We ran WC on K2NiF4-type Ca2GeO4 (+1.5% biaxial strain in the (100) plane, other dimensions held) and found that its theoretical E_g^dir is 3.481 eV.
We ran TM on NaBiS2 in R3m, no. 160 and found that its theoretical E_g^dir is 1.708 eV. Experiment gives NaBiS2 (alloy, Fm-3m) a band gap of 1.4 eV (nanostructure, optical absorption).
When Ga2O3 in Pnma, no. 62 (+1.5% uniaxial strain along [100]) is calculated with TPSSh, the theoretical E_g^dir is 2.760 eV. Experimentally, unstrained Ga2O3 (β, C2/m) has a smallest direct gap of 4.9 eV (ARPES).
When BiSc3O6 in R-3, no. 148 is calculated with DFT (r2SCAN), the theoretical E_g^dir is 3.304 eV.
We ran hybrid DFT (HSE06) on CdZn5SSe5 in P3m1, no. 156 and found that its theoretical E_g^dir is 2.300 eV.
When tetragonal CaTiO3 perovskite is calculated with SCAN+rVV10, the theoretical E_g^dir is 2.764 eV. In experiments on CaTiO3 (orthorhombic perovskite, Pnma), the smallest direct gap is 3.5 eV (Gamma-Gamma, approximate).
We ran r²SCAN-L on AsAl4B3N8 in P3m1 and found that its theoretical E_g^dir is 0.916 eV.
We ran HSE06@PBE on Sr2NCl in R-3m (on the lattice of Ca2NCl) and found that its theoretical E_g^dir is 2.578 eV.
When Sb4S3Se2Te in P3m1, no. 156 (-0.75% uniaxial strain along [1-100]) is calculated with GW (G0W0@HSE06), the theoretical E_g^dir is 0.819 eV.
When Cd2Be3S3Se2 in Imm2 is calculated with evGW@r²SCAN, the theoretical E_g^dir is 3.279 eV.
We ran DFT (LDA) on HOF in P212121 and found that its theoretical E_g^dir is 3.450 eV.
When RbLiCuAs in P21/m, no. 11 (+3% biaxial strain in the (001) plane, other dimensions held) is calculated with hybrid DFT (HSE06), the theoretical E_g^dir is 1.719 eV, the E(ε) − E(0) is 8.867 meV atom⁻¹ and the ⟨σ_∥⟩ (tension positive) is 1.696 GPa.
We ran GW (G0W0@r²SCAN) on Ga2AlPSe3 in Cm and found that its theoretical E_g^dir is 1.975 eV.
When Fr4NaAg3S4 in C2/m (at 4 GPa) is calculated with TASK, the theoretical E_g^dir is 3.587 eV.
When CaGeBr6 in Fm-3m, no. 225 is calculated with evGW0@r²SCAN, the theoretical E_g^dir is 2.392 eV.
We ran hybrid DFT (HSE06) on Hg2Mg3Se3Te2 in Cm, no. 8 and found that its theoretical E_g^dir is 1.448 eV.
When AuAlS2 in I-42d is calculated with DFT (LDA), the theoretical E_g^dir is 0.721 eV.
We ran WC on Ca2Ga2O5 in Ima2 (+2.4% uniaxial strain along [010]) and found that its theoretical E_g^dir is 2.131 eV.
We ran mBJ on SrNb2O6 in P-31m, no. 162 and found that its theoretical E_g^dir is 4.674 eV. As measured, SrNb2O6 (P21/c) has a band gap of 4.18 eV (powder, UV-vis diffuse reflectance absorption edge).
We ran hybrid DFT (HSE06) on Au2HgSiS2Se2 in Fmm2, no. 42 and found that its theoretical E_g^dir is 0.476 eV and its harmonic mean of the directional hole effective masses is 0.180 mₑ.
When ZnAc2O4 in I4/mmm, no. 139 (+0.5% biaxial strain in the (001) plane) is calculated with r²SCANh, the theoretical E_g^dir is 4.261 eV.
When KSbI4 in C2/m, no. 12 is calculated with rev-vdW-DF2, the theoretical E_g^dir is 1.589 eV.
When Cu3AgAl4O8 in R-3m is calculated with DD-RSH-CAM, the theoretical E_g^dir is 4.222 eV.
When Li2O8IBr in I-4m2, no. 119 is calculated with DD-r²SCANH, the theoretical E_g^dir is 6.658 eV.